[WC] rhombohedral rubidium hexafluoroarsenate(V) (RbAsF6) (#148), -2.4% uniaxial strain along [0001]: computed band gap = 5.11 eV
[optB88-vdW] Ca2SeTe (P-6m2), on the lattice of Mn2SeTe: computed band gap = 0.82 eV
[GGA-PBEsol] tetragonal PbNi6Sb (#123): density of states within about 0.2 eV of the Fermi energy = 0.567 states/eV per atom
[GGA-PBE] La4N2S3 (Pnnm): a-axis length = 6.798 angstrom, lattice parameter b = 15.58 angstrom, c lattice constant = 4.079 angstrom, density ρ = 5.225 g/cm^3, average nearest-neighbour interatomic distance = 2.574 angstrom; vs experiment: a = 6.42, b = 15.814, c = 4.099 Å (single crystal, single-crystal X-ray diffraction, on the paper's own axes)
[GGA-PBEsol] zinc blende magnesium monosulfide: isotropic Poisson ratio (VRH) = 0.359, vL (polycrystal) = 6.301 km/s, polycrystalline transverse sound velocity = 2.955 km/s, elastic Debye temperature θD = 350.5 K
[PET-MAD-S 1.6 (machine-learned potential)] cubic ZrNi (#221): average volume per atom = 16.3 Å³/atom; vs experiment: ZrNi (Cmcm): volume = 16.65 Å³/atom (diffraction)
[r2SCAN meta-GGA] rock salt stannous selenide (#225), +1% biaxial strain in the (001) plane: energy relative to the unstrained structure = 2.302 meV atom⁻¹, mean in-plane normal stress in the tension-positive convention = 1.391 GPa
[GGA-PBE] rhombohedral InNaF4 (#166): hole effective mass (harmonic mean over directions) = 4.535 m_0, G_VRH = 22.42 GPa, aggregate Young's modulus Y (VRH) = 59.27 GPa, elastic stiffness coefficient c11 = 105.0 GPa, elastic stiffness coefficient c12 = 61.02 GPa
[GGA-PBE] Hf2TaNiSi4 (Pm): ⟨d⟩ from the Ta site to its 8 NNs = 2.676 angstrom
[PW91] hexagonal AlAg (#187), +0.8% biaxial strain in the (0001) plane: density of states within about 0.2 eV of the Fermi energy = 0.267 states/eV per atom, average band velocity magnitude at EF = 10.12 10⁵ m/s, energy relative to the unstrained structure = 0.942 meV atom⁻¹, mean in-plane normal stress in the tension-positive convention = 0.982 GPa
[PBEsol+D3(BJ)-ATM] hexagonal ordered In0.5Ga0.5S (#187): electron effective mass m* = 0.15 m_0
[PET-OMat-S (machine-learned potential)] orthorhombic ordered Zr0.25Ti0.75O2 (#65), -0.8% biaxial strain in the (010) plane: average volume per atom = 11.1 Å³/atom